[HSE06 hybrid DFT] Ir₄CuAl₅(110) (P4/mmm), 4.2 Å thick film: work function = 5.0 eV
[PET-OMAD-S (machine-learned potential)] ZrTiSe2Te2 (Pm) (remark: doubtful: it includes the strain energy of another functional's geometry): formation energy = -1.0 eV per atom
[rMS-RPBEl] Fe₃Co₂Pd(101) (P4/mmm), 10.4 Å thick film: magnetic moment = 2.2 μB per atom
[r²SCAN+SOC] YCu₂Zn (Pnma): density of states within about 0.4 eV of the Fermi level = 0.477 states/eV per atom
[r²SCAN+rVV10] Ti2FePtSb2 (I-42d), (110) surface, 6.4 Å film: ionization energy = 4.5 eV
[HSEsol] Ge₂Sb₂SeTe₄(010) (Cm), 5.9 Å thick film: calculated band gap = 1.2 eV; vs experimental value: Ge2Sb2SeTe4 (alloy, R-3m): band gap 0.59 eV (film, FTIR reflectance and ellipsometry)
[DFT (PBEsol)] TiCo₃(0001) (R-3m), 6.1 Å thick film: surface energy = 2.6 J/m²
[r²SCAN+rVV10] 2H-WSe2 (P63/mmc), Fe substituting for W, 1 in 8: substitution energy = 2.3 eV